First-principles data

- ordered Mg0.5Zn0.5S0.5Se0.5 (P3m1), -1.5% biaxial strain in the (0001) plane: TASK hole effective mass mh* harmonically averaged over directions 0.711 m_e
- FePtNi6 (P4/mmm): PBEsol lattice constant a 3.550 Å, lattice parameter c 7.077 Å, ρ_calc 11.23 g/cm^3, ⟨dNN⟩ 2.467 Å
- ordered Si0.5Ge0.5 (Imm2), -0.75% biaxial strain in the (100) plane: PET-OMAD-S (machine-learned potential) (remark: without LO-TO splitting) highest optical phonon frequency at Γ 483 cm⁻¹ [experiment: Si0.5Ge0.5 (diamond-type random alloy, Fd-3m): highest zone-centre phonon 490 cm⁻¹ (film, 300 K, Raman scattering)]
- cubic BTO, +0.75% shear strain between [110] and [001]: rigid-ion Morse (force field) (remark: without LO-TO splitting) highest optical phonon frequency at Γ 647 cm⁻¹ [experiment: unstrained BaTiO3 (P4mm): highest zone-centre phonon 515 cm⁻¹ (single crystal, Raman)]